[HSE06+D3] PbZnSeTe in P3m1, no. 156, ultrathin sheet, thickness of 3 layers (remark: doubtful): IP = 5.4 eV
[r²SCAN] MgHg7S2Te6 in Pm: atomic volume = 33 Å³/atom
[DD-r2SCANH] YAgTe₂ in P4̄2₁m, no. 113: calculated electronic band gap = 1.5 eV
[HSE06] In4GaPAs4 in Cm, (010) surface, 8.4 Å film: calculated electronic band gap = 1.6 eV
[HISS] FeCoNi₃(110) in I4mm, no. 107, t_film = 5.2 Å: calculated electronic band gap = 0.0 eV
[r²SCAN] ZrTe, ultrathin sheet: WF = 3.7 eV
[PBEsol] Hf₃Zr₄N₇ in R3, no. 146, Cl_N (site 2 of 3), sublattice concentration 1/14 (remark: doubtful): ΔE_sub = 4.1 eV
[HSE12] Co₂Ag₃Cu₃ in C2/m, no. 12: magnetic moment = 0.5 μ_B/atom
[LAK] Fr₂As₃ in Fmmm, no. 69: calculated electronic band gap = 0.7 eV
[HSE06] cubic KTaO₃: calculated maximum bandgap in the neighbourhood of the Fermi energy = 3.465 eV, calculated electronic gap between occupied and empty levels = 3.465 eV [experiment: band gap 3.55 eV (295 K, spectroscopic ellipsometry)]
[PBEsol] Pb₄SnS₂Se₃ in R3m, no. 160, Cl_Se (site 3 of 3), sublattice concentration 1/12: ΔE_sub = -0.3 eV
[r²SCAN] VGaO3 in Cmcm (remark: not the ground state): E_f = -2.3 eV per atom
[rev-vdW-DF2] SrGaBi(010) in Pnma, no. 62, t_film = 9.7 Å: conduction band minimum below the vacuum level = 3.7 eV
[r²SCAN] MgScZr₂(110) in Pmm2, no. 25, t_film = 7.7 Å: WF = 3.9 eV
[HSE06] HPbOI in Pnma, (010) surface, 8.3 Å film: conduction band minimum below the vacuum level = 2.1 eV
[PET-OMat-S (machine-learned potential)] SrGaAlSe₄ in P4/nbm, no. 125: min. optical phonon freq. at Γ (imag. as negative) = 44.61 cm^-1
[TASK] SrAu₅Ga in I4̄m2, no. 119: near-Fermi-level density of states (DOS, window half-width ≈ 0.2 eV) = 0.258 states/eV per atom
[r2SCANh] CuFeBr₃I in P1, no. 1, Se_Br (site 2 of 3), sublattice concentration 1/12: highest spin moment of any atom = 3.887 μ_B
[PBEsol] Zr₄AgZn in P4/mmm, no. 123: near-Fermi-level density of states (DOS, window half-width ≈ 0.2 eV) = 0.829 states/eV per atom, isotropic shear modulus μ (Hill approximation) = 39.52 GPa, E_VRH = 105.9 GPa, single-crystal elastic constant C11 = 158.5 GPa, single-crystal elastic constant C12 = 68.18 GPa, single-crystal elastic constant C13 = 102.6 GPa
[r²SCAN] BaIrSnGe in P4/nmm, (100) surface, 10.5 Å film: near-Fermi-level density of states (DOS, window half-width ≈ 0.2 eV) = 0.422 states/eV per atom
[mTASK] TiSnPtS₆ in R3, no. 146, ultrathin sheet, layer count 1 (remark: doubtful): conduction band minimum below the vacuum level = 5.1 eV
[HSE06] In₂Al₃GaAs₄Sb₂ in P1, no. 1: calculated electronic band gap = 1.4 eV
[DD-RSH-CAM] 15R-ZnS in R3m, Te substituting for S (site 1 of 5), 1 in 15: calculated maximum bandgap in the neighbourhood of the Fermi energy = 3.605 eV, calculated electronic gap between occupied and empty levels = 3.605 eV [experiment: undoped ZnS (phase not stated): band gap 3.7 eV (0 K)]
[HSEsol] CaMnF₆(010) in C2/m, no. 12, t_film = 8.6 Å: magnetic moment = 0.4 μ_B/atom
[r²SCAN] EuIn₂Ir₄Ge₄ in I4̄2m, no. 121: magnetic moment = 0.6 μ_B/atom
[r2SCAN+rVV10] Ta5B2P in Fmmm, Hf substituting for Ta (4-fold site), 1 in 20: ΔE_sub = 0.6 eV
[r²SCAN] FeZn₂Al₆ in P6̄2m, no. 189, Va_Zn⁰, cell size N_atoms = 27: mean radial displacement of the defect's first coordination shell (positive outward) = -0.031 Å, maximum atomic displacement in the host lattice = 0.083 Å
[PET-MAD-S 1.6 (machine-learned potential)] AgAu₅Cu₁₀ in Immm, no. 71: aggregate shear-wave velocity VS = 1.827 km s⁻¹, Debye temperature from elastic wave velocities = 254.5 K
[AM05] Al4Hf2ZrC6 in R3m, neutral Zr-on-Hf antisite (site 1 of 2), 52-atom cell: near-Fermi-level density of states (DOS, window half-width ≈ 0.4 eV) = 0.139 states/eV per atom
[HSE06] Nb2Cr in I4/mmm, neutral H interstitial, 27-atom cell: near-Fermi-level density of states (DOS, window half-width ≈ 0.4 eV) = 0.721 states/eV per atom
[HSE06] SnGe5 in Pmm2, neutral Ge-on-Sn antisite, 24-atom cell, Sn-rich (remark: doubtful: it includes the strain energy of another functional's geometry): defect formation enthalpy ΔHf = -0.2 eV
[SevenNet-l3i5 (machine-learned potential)] Mn2SeSO8 in Amm2: atomic volume = 13 Å³/atom